First-principles data

Ti3MoRh2 [P4/mmm] was studied in PBEsol, where its average volume per atom equals 14.7 A^3/atom.

Within PET-OMAD-S (machine-learned potential), Ba4PTe2I [I4/mmm] is found to have an average volume per atom of 40.6 A^3/atom.

Within PBEsol, GaAl4PSb4 [R3m] ((0001) in-plane biaxial strain of +3%) is found to have an average volume per atom of 28.4 A^3/atom.

Within PBEsol, Y2HfInN [P4/mmm] is found to have an average volume per atom of 20.1 A^3/atom.

Experiment gives PtSb2 (Pa-3) a volume of 22.28 Å³/atom (diffraction). PtSb2 [Fm-3m] was studied in BEEF-vdW, where its average volume per atom equals 24.8 A^3/atom.

In experiments on BAs (F-43m), the volume is 13.63 Å³/atom (diffraction). Within MS-PBEl, w-BAs is found to have an average volume per atom of 13.9 A^3/atom.

Within r2SCAN, YTlGeCl6 [P312] is found to have an average volume per atom of 31.8 A^3/atom.

HfSn3O8 [P2] was studied in PBEsol, where its average volume per atom equals 12.0 A^3/atom.

Cd3ZnS3Se [P3m1] was studied in r2SCAN, where its average volume per atom equals 24.7 A^3/atom.

Measurements on CoPt (P4/mmm) find a volume of 13.34 Å³/atom (diffraction). L10 CoPt [P4/mmm] was studied in r2SCAN, where its average volume per atom equals 13.3 A^3/atom.

LuCoBN [P4/nmm] was studied in vdW-DF-cx, where its average volume per atom equals 10.6 A^3/atom.

Within r2SCAN+rVV10, Lu2HfO5 [C2/c] is found to have an average volume per atom of 13.4 A^3/atom.

Experimentally, SiO2 (P3221) at ambient pressure has a volume of 12.58 Å³/atom (298 K, diffraction). Within r2SCAN, pyrite-type SiO2 (under 1.5 GPa) is found to have an average volume per atom of 7.3 A^3/atom.

Ta3In [P4/mmm] was studied in PET-OMat-S (machine-learned potential), where its average volume per atom equals 19.0 A^3/atom.

ZnCdTe2 [P-4m2] (periodic 1/1 multilayer) was studied in r2SCAN+SOC, where its average volume per atom equals 31.8 A^3/atom.

Within PET-MAD-S 1.6 (machine-learned potential), Cs3RbAu2P2 [Pm] ((001) in-plane biaxial strain of -3%) is found to have an average volume per atom of 33.4 A^3/atom.